SnCsBr3 (I4/mcm) by r2SCAN+rVV10 → magnetic moment per atom 0.00 μB per atom
elpasolite CoKCs2F6 by r2SCAN+U (remark: the magnetic order is undecided) → magnetic moment per atom 0.40 μB per atom
Sn6SiO8 (F-43m) by r²SCAN → magnetic moment per atom 0.00 μB per atom
AlCuGeSiAs4 (I-4) by r²SCAN → magnetic moment per atom 0.00 μB per atom
L10 IrV (P4/mmm) by r²SCAN → magnetic moment per atom 0.00 μB per atom
Be23Hf6 (Fm-3m) by r²SCAN (remark: the magnetic order is undecided) → magnetic moment per atom 0.04 μB per atom
Au2RbCsH4 (R-3m) by r²SCAN → magnetic moment per atom 0.00 μB per atom
Fe6ZnO7 (P-6) by r2SCAN+U → magnetic moment per atom 0.00 μB per atom
DyOBr (P4/nmm) by r2SCAN+D4 (remark: 4f moments left out) → magnetic moment per atom 0.00 μB per atom; vs experimental value: saturation moment per atom 3.067 μB (tetragonal layered, DyOCl-type, single crystal, in a saturating field, 2 K, isothermal magnetisation)
Cu3Ge4As7 (R3) by r²SCAN → magnetic moment per atom 0.00 μB per atom
Ag2In3Pb (Fmm2) by r²SCAN → magnetic moment per atom 0.00 μB per atom
Ga6Ni4Co (P4/mmm) by r²SCAN → magnetic moment per atom 0.00 μB per atom
BiPbAu (P4/nmm) by r²SCAN → magnetic moment per atom 0.00 μB per atom
In8RhLu2 (P4/mmm) by r²SCAN → magnetic moment per atom 0.00 μB per atom
K2NbO3(OH) (Cm) by PBE0 → magnetic moment per atom 0.00 μB per atom
ZrGe2F6 (C2/m) by r2SCAN+D4 → magnetic moment per atom 0.00 μB per atom